When Ca3ZnMnO6 (calcium zinc manganese oxide) (space group #167) is calculated with r²SCAN+rVV10 (remark: not the ground state), the largest spin moment on one atom is 2.609 μB. In the lab, Ca3ZnMnO6 (R-3c) shows an ordered moment of 2.43 μB (for Mn, neutron powder diffraction).
We ran DFT-PBEsol on the (110) surface of Fe3Pd5 (space group P4/mmm) (5.7 Å film) and found that its mean distance to the nearest neighbour is 2.549 Å, its distance between the film's outermost nuclei is 3.883 Å and its shortest distance between two atoms is 2.506 Å.
We ran optB86b-vdW on a Bi dopant on a Si site in Hf3Si2 (hafnium silicide) (space group #127) (1 in every 12 substituted) and found that its density of states within about 0.4 eV of the Fermi level is 0.645 states/eV per atom.
We ran DFT-HSE06 on Sn3Si13 (space group Cm) and found that its theoretical widest gap near the Fermi level is 0.461 eV and its theoretical gap between filled and empty levels is 0.461 eV.
We ran SOGGA on a (110)-oriented surface of intermetallic W4Mo5 (space group #139) (d_slab = 13.3 Å) (remark: doubtful: it includes the strain energy of another functional's geometry) and found that its surface energy is 3.45 J/m2.
We ran DFT-HSE06 on a (11-20)-oriented surface of Ti4AuGaC2 (titanium gold gallium carbide) (space group #187) (d_slab = 7.6 Å) and found that its theoretical band gap is 0.00 eV.
When a (010)-oriented surface of ScBiSe3 (scandium bismuth selenide) (space group #11) (d_slab = 7.9 Å) is calculated with DFT (LDA), the electron affinity is 4.40 eV.
When intermetallic Sr2In3Bi2 (space group #12) is calculated with DFT-HSE06, the density of states within about 0.2 eV of the Fermi level is 0.389 states/eV per atom.
When a (101) slab of intermetallic MnFe2Al3 (parent-cubic {310} orientation, thickness of about 8 Å, with replacement of the outermost aluminum by cadmium) is calculated with DFT-PBEsol (remark: doubtful), the magnetic moment is 0.91 μB/atom.
When the (110) surface of Hf4Pd (space group I4/mmm) (6.8 Å film) is calculated with DFT-PBEsol, the surface energy is 1.86 J/m2.
We ran HSE06+D3(BJ) on a 2D sheet of ordered InSbSe1.5Te1.5 (space group #12) (1L nanosheet) and found that its density of states within about 0.2 eV of the Fermi level is 0.314 states/eV per atom.
When the (001) surface of FeCu8 (space group I4/mmm) (3.5 Å film) is calculated with DFT-HSE06 (remark: not the ground state), the theoretical band gap is 0.00 eV.
We ran DFT (LDA) on a (001)-oriented surface of MnB (manganese boride) (space group #63) (d_slab = 8.8 Å) and found that its magnetic moment is 1.04 μB/atom.
When the neutral La vacancy in intermetallic La2Au2Al (space group #127) (supercell size: 30 atoms, reference: pure elements) is calculated with DFT-r2SCAN, the formation energy is 2.92 eV.
When a (100) slab of Sc2Se (scandium selenide) (thickness ~7 Å, Lu replacing the outermost Sc atoms) is calculated with v2-sregTM, the density of states within about 0.2 eV of the Fermi level is 0.968 states/eV per atom.
We ran r²SCAN+D3(BJ) on Ta substituting for Hf in HfNb3O6 (space group R-3) (1 in 4) and found that its net spin moment of the cell is 1 μB and its largest spin moment on one atom is 0.068 μB.